DFT results

According to r2SCAN+SOC, orthorhombic PtNiNb5Ti (Pmm2, #25) ((100) in-plane biaxial strain of +0.75%) has an electronic DOS in a window of about ±0.2 eV centered on the Fermi energy of 0.777 states/eV per atom.

At the GGA-PBEsol level, Cr3S4 (R-3) (at 2 GPa) shows a computed band gap Eg of 0.0 eV.

According to WC, MnCo7 (Fm-3m) has an electronic DOS in a window of about ±0.2 eV centered on the Fermi energy of 1.437 states/eV per atom, a spin polarisation near the Fermi level of -18.12 % and a highest spin magnetic moment among all atomic sites of 1.951 μ_B.

According to BLYP, trigonal In6N4PAs (P3m1, #156) ((0001) in-plane biaxial strain of +1%) has a computed band gap Eg of 0.0 eV.

At the LDA level, tetragonal FeCuLuBaO5 (P4mm, #99) (remark: not the ground state) shows an average volume per atom of 12 Å³/atom. When it is measured, the volume is 12.58 Å³/atom (diffraction).

According to optPBE-vdW, monoclinic SrP (C2/m, #12) (remark: doubtful: it includes the strain energy of another functional's geometry) has a formation energy of -1.0 eV/atom.

At the rev-vdW-DF2 level, monoclinic SnAs (tin arsenide) (C2/m, #12) shows an average volume per atom of 28 Å³/atom.

At the HSE06 level, Nb3W (Immm) shows a transverse sound velocity vt of the polycrystalline aggregate of 1.710 km/s and a θD from the mean sound velocity of 223.9 K.

At the PBEsol+DMFT level, orthorhombic FePdCo4 (Pmm2, #25) shows a computed band gap Eg of 0.0 eV.

At the LDA level, monoclinic TaYN2O (P21/c, #14) (remark: doubtful: it includes the strain energy of another functional's geometry) shows a formation energy of -2.3 eV/atom.

At the PBEsol+D3 level, trigonal LiRbGeF6 (P312, #149) ((11-20) in-plane biaxial strain of +2%) shows a total energy per atom referenced to zero strain of 1.634 meV atom⁻¹ and an average in-plane stress (tensile positive) of 0.851 GPa.

At the r2SCAN+D3(BJ) level, orthorhombic CS2 (carbon disulfide) (Pnma, #62) shows an average volume per atom of 26 Å³/atom.

At the LDA level, B19 MoRh (Pmma) shows an electronic DOS in a window of about ±0.2 eV centered on the Fermi energy of 0.795 states/eV per atom and an average Fermi velocity of 5.044 10⁵ m/s.

According to GGA-PBEsol, orthorhombic NiIrHfSi2 (Cccm, #66) has a computed band gap Eg of 0.0 eV.

According to GGA-PBEsol, orthorhombic Ni4FeCu (Pmmm, #47) has an electronic DOS in a window of about ±0.2 eV centered on the Fermi energy of 1.227 states/eV per atom, a spin polarisation near the Fermi level of -62.71 % and a highest spin magnetic moment among all atomic sites of 2.639 μ_B.

At the GGA-PBEsol level, Cd2AuZn3 (R-3m) (+2% biaxial strain in the (0001) plane, other dimensions held) (remark: doubtful) shows a total energy per atom referenced to zero strain of 6.573 meV atom⁻¹.

According to rev-vdW-DF2, trigonal Sn3S2Te4 (P3m1, #156) (+4.5% [11-20] uniaxial strain, lateral dimensions fixed) has an electronic DOS in a window of about ±0.2 eV centered on the Fermi energy of 0.371 states/eV per atom and a uniaxial normal stress (compression negative) of 2.379 GPa.

According to OFR2, trigonal Ir2PtCoSi5 (P3m1, #156) (remark: doubtful: it includes the strain energy of another functional's geometry) has a formation energy of -0.4 eV/atom.

According to SG4, Zr3Nb2Pt (Cmmm) has an electronic DOS in a window of about ±0.2 eV centered on the Fermi energy of 1.199 states/eV per atom.

At the SevenNet-0 (machine-learned potential) level, trigonal CoGe4 (P3121, #152) (constrained to the RuGe4 lattice) shows an elastic stiffness coefficient c44 of 19.59 GPa, a Poisson's ratio from the Hill-averaged bulk and shear moduli of 0.346, a longitudinal sound speed in the polycrystalline material of 3.357 km/s, a transverse sound velocity vt of the polycrystalline aggregate of 1.630 km/s and a θD from the mean sound velocity of 209.1 K.

According to r2SCAN+D3(BJ), Mg2Ga2S5 (P-3m1) has a formation energy of -1.3 eV/atom.

According to r²SCAN, Rh3Ag2In (P4/mmm) has an electronic DOS in a window of about ±0.2 eV centered on the Fermi energy of 0.762 states/eV per atom, a spin polarisation near the Fermi level of -52.40 %, a shear modulus (VRH average) of 47.83 GPa, a VRH-averaged elastic modulus E of 130.5 GPa, an elastic stiffness coefficient c11 of 181.2 GPa and an elastic stiffness coefficient c12 of 155.2 GPa.

At the WC level, Ag3BiSe4 (Amm2) shows an electronic DOS in a window of about ±0.4 eV centered on the Fermi energy of 0.572 states/eV per atom.

At the OFR2 level, CoPt2Pd (P4/mmm) (spins up-up-down-down) shows a highest spin magnetic moment among all atomic sites of 1.883 μ_B.